Calculated properties

According to r2SCAN+D4, trigonal AgC2N3 (space group P3121) (remark: without LO-TO splitting) has a highest-frequency Γ mode without LO–TO splitting of 2407 cm^-1.

According to r2SCAN meta-GGA, MnCo3Ga4 (space group P4/mmm) (+2% uniaxial strain along [001]) (remark: without LO-TO splitting) has a highest-frequency Γ mode without LO–TO splitting of 251 cm^-1.

According to GGA-PBEsol, CdHgS2 (space group Pmc2_1) (remark: without LO-TO splitting) has a highest-frequency Γ mode without LO–TO splitting of 292 cm^-1.

According to r2SCAN meta-GGA, Si7Sn (space group I-42m) (remark: without LO-TO splitting) has a highest-frequency Γ mode without LO–TO splitting of 506 cm^-1.

According to GGA-PBEsol, ScCoH6 (space group R-3m) (remark: without LO-TO splitting) has a highest-frequency Γ mode without LO–TO splitting of 2004 cm^-1.

According to r2SCAN meta-GGA, BaEu4Ca (space group P4/mmm) (remark: without LO-TO splitting) has a highest-frequency Γ mode without LO–TO splitting of 113 cm^-1.

Experimentally, SiO2 (rutile (stishovite), P42/mnm) has a highest zone-centre phonon of 967 cm⁻¹ (Raman scattering). At the GGA-PBEsol level, SiO2 (space group Ima2) (remark: without LO-TO splitting) shows a highest-frequency Γ mode without LO–TO splitting of 1204 cm^-1.

At the PET-OMat-S (machine-learned potential) level, chalcopyrite ZnSnN2 (space group I-42d) (remark: without LO-TO splitting) shows a highest-frequency Γ mode without LO–TO splitting of 622 cm^-1.

At the r2SCAN meta-GGA level, Hg5S2Te3 (space group I-4m2) (remark: without LO-TO splitting) shows a highest-frequency Γ mode without LO–TO splitting of 230 cm^-1.

At the GGA-PBEsol level, VNi2Al (space group Fm-3m) (remark: without LO-TO splitting) shows a highest-frequency Γ mode without LO–TO splitting of 337 cm^-1.

At the SevenNet-l3i5 (machine-learned potential) level, Sb2Al2N3P (space group P3m1) (remark: doubtful: it relaxed to a cell whose proportions differ from the given one's by over 8%; without LO-TO splitting) shows a highest-frequency Γ mode without LO–TO splitting of 693 cm^-1.

According to r2SCAN meta-GGA, CdBe3S3Se (space group Pmm2) (remark: without LO-TO splitting) has a highest-frequency Γ mode without LO–TO splitting of 613 cm^-1.

At the PET-OMat-S (machine-learned potential) level, In4Ga2As3Sb3 (space group P3m1) (uniaxial [1-100] strain of -0.5%) (remark: without LO-TO splitting) shows a highest-frequency Γ mode without LO–TO splitting of 227 cm^-1.

According to r2SCAN meta-GGA, SrMgSSe (space group R3m) (remark: without LO-TO splitting) has a highest-frequency Γ mode without LO–TO splitting of 267 cm^-1.

At the GGA-PBEsol level, rhombohedral double perovskite Ba2BiTaO6 (-1% isotropic strain within the (10-10) plane) (remark: without LO-TO splitting) shows a highest-frequency Γ mode without LO–TO splitting of 765 cm^-1.

According to GGA-PBEsol, GeS2 (space group I-42d) (remark: without LO-TO splitting) has a highest-frequency Γ mode without LO–TO splitting of 403 cm^-1.